DFT results

Compound & Space group & Case & Theory & Remark & Result & experiment \\
\hline
TaBaS3 & P63/mmc & - & DFT-PBEsol & - & cell volume per atom 23 Å³ per atom & volume 23.31 Å³/atom (diffraction) \\
(001)-oriented BiPb surface & Fm-3m & 9.6-Å-thick slab & DFT (LDA) & doubtful & near-Fermi-level density of states (DOS, window half-width ≈ 0.2 eV) 0.743 states/eV per atom & - \\